Computed values

In the lab, Mg3As2 (Pn-3m) shows a volume of 22.70 Å³/atom (diffraction). With r2SCAN, at 300 K with vibrations, we obtain for trigonal Mg₃As₂ a phonon-corrected volume V at 300 K from the r2SCAN meta-GGA of 21.56 Å³/atom.
With r2SCAN+rVV10, at 300 K with vibrations, we obtain for Te₂Cl (space group #62) a phonon-corrected volume V at 300 K from the r2SCAN meta-GGA of 31.89 Å³/atom.
Experimentally, MoB (I41/amd) has a volume of 10.23 Å³/atom (diffraction). Calculations on MoB (space group #141) with r2SCAN, at 300 K with vibrations yield a phonon-corrected volume V at 300 K from the r2SCAN meta-GGA of 10.38 Å³/atom.
Measurements on K2LiAlF6 (Fm-3m) find a volume of 12.06 Å³/atom (diffraction). With r2SCAN, at 300 K with vibrations, we obtain for elpasolite K₂LiAlF₆ a phonon-corrected volume V at 300 K from the r2SCAN meta-GGA of 12.36 Å³/atom.